Simulation summary

Within DFT (PBE), barium nickel phosphide (BaNi₂P₂) in I4/mmm is found to have a lattice parameter a of 3.954 Å, a lattice constant c of 11.96 Å, a crystal density of 5.623 g/cm3, a mean nearest-neighbour (NN) spacing of 2.480 Å, a min. Ba–1NN distance of 3.385 Å and a longest Ba bond length in the first coordination shell of 4.073 Å. As measured, it has a = 3.947, c = 11.82 Å.
Within r2SCAN meta-GGA, ordered Zr₀.₅Ti₀.₅N in C2/m (-4.5% [001] uniaxial strain) is found to have a lattice parameter a of 13.72 Å, a length of lattice vector b of 3.188 Å, a lattice constant c of 5.974 Å, a crystal density of 6.532 g/cm3, a mean nearest-neighbour (NN) spacing of 2.156 Å and a min. Ti–1NN distance of 2.116 Å.